At the r2SCAN+U level, the (001) Y2MnFeO6 surface in P21/c, no. 14 (on: cation) shows an E_ads(NH3) on a metal or metalloid ion of -1.16 eV.

According to r²SCAN, an O_i center in Hf4AuC2N in R-3m, no. 166 has a single-atom oxygen binding energy in the host of 3.30 eV, an effective volume of one added oxygen atom of 12.3 Å3 and a net spin moment change of the simulation cell after inserting one oxygen atom of 0.00 μ_B.

According to r²SCAN, FeGa4Al in I4/mcm, no. 140 has an E_form of -0.05 eV atom⁻¹.

At the r²SCAN level, an isolated Ni solute atom in W7Mo in Im-3m, no. 229 shows a ΔH_sol(Ni) of 1.21 eV, an E_sol(Ni) at the solubility limit of 1.30 eV and a change in supercell volume due to one Ni atom of -3.9 Å3.

According to r2SCAN+rVV10, a neutral In vacancy in Ac2InTe in R-3m (In-rich) has a ΔEf of 1.53 eV.

At the r²SCAN level, the (100) Mg7Sc16CrO32 surface in P-43m, no. 215 (remark: may be polar) shows a surface energy per unit area of 1.57 J/m^2.

At the r2SCAN (on a learned potential's structures, which DFT didn't relax again where its forces were small, with any size correction from that potential's own relaxations) level, AlTaO4 in C2/m, no. 12 (remark: here with no correction for the supercell's size) shows a 3D O vacancy migration barrier of 2.07 eV.

At the r²SCAN level, Ho3CO2 in C2/c shows an E_form of -2.47 eV atom⁻¹.

At the a hybrid's calculation of manganese's light (HSE06 ΔSCF on r2SCAN+U's structure, scaled to measurement) level, hexagonal RbMgF3 in P63/mmc shows a Mn²⁺ emission energy of 2.175 eV.

According to r²SCAN, the (110) NdMg2Ag surface in Fm-3m, no. 225 has a surface energy per unit area of 0.90 J/m^2.

According to r2SCAN+rVV10, Cu2SnSeS2 in Cmc21, no. 36 has a shear modulus μ of 27 GPa and a modulus of elasticity in tension of 72 GPa.

According to HSE06, as a correction to r2SCAN+rVV10, the (100) surface of BiIrSe in P213 (remark: about 0.3 eV less on a face of like energy) has an IP (HSE06) of 5.25 eV and a depth of the HSE06 conduction band edge below the vacuum level at the most stable surface of 3.89 eV.

According to r2SCAN+U, spinel CoFe2O4 has a highest magnetic moment on any atom of 4.00 μ_B, a spontaneous magnetization of 1.08 T and a lowest energy among non-FM spin configurations, referenced to FM of -93 meV per magnetic atom. When it is measured, the saturation magnetisation is 0.503 T (spinel, 293 K).

According to r2SCANh, Sn7RuO16 in R-3, no. 148 has an E_form of -1.66 eV atom⁻¹.

According to r²SCAN, Ni7RhSi8 in P-1, no. 2 has a magnetization M of 0.00 μB per atom.

At the r²SCAN level, YGe5 in Cmcm, no. 63 shows a shear modulus μ of 40 GPa and a modulus of elasticity in tension of 102 GPa.

According to LDA, Hf3Fe2Si3 in Cmcm, no. 63 has a shear modulus μ of 106 GPa and a modulus of elasticity in tension of 269 GPa.

At the r2SCAN+U level, a neutral V_Mn center in K4MnF6 in R-3c, no. 167 (Mn-rich) shows a ΔEf of 4.51 eV.

According to r²SCAN, the (001) surface of La3CuO in Cmcm has an E_vac − EF of 2.46 eV.

At the RPBE level, Pd4Ag3 in R-3m (remark: +1.65 eV on another face) shows an oxygen adsorption energy calculated with the RPBE functional of 1.45 eV.

According to DD-r2SCANH with spin-orbit coupling, CuC3N3H4Cl in P-1, no. 2 has a DD-r2SCANH minimum direct gap minus fundamental gap of 0.06 eV.

At the r²SCAN level, the (111) Zr4Zn2O surface in Fd-3m, no. 227 (remark: on the Zr side of (111), next to Zr) shows a H2 dissociated-state energy with the fragments next to each other (r2SCAN meta-GGA) of -2.49 eV.

At the r2SCAN+U level, the (10-1) Ca2TaMoO6 surface in P21/m, no. 11 shows a surface energy per unit area of 1.36 J/m^2.

According to r²SCAN, the (210) HfPdGe surface in Pnma, no. 62 has a surface energy per unit area of 1.60 J/m^2.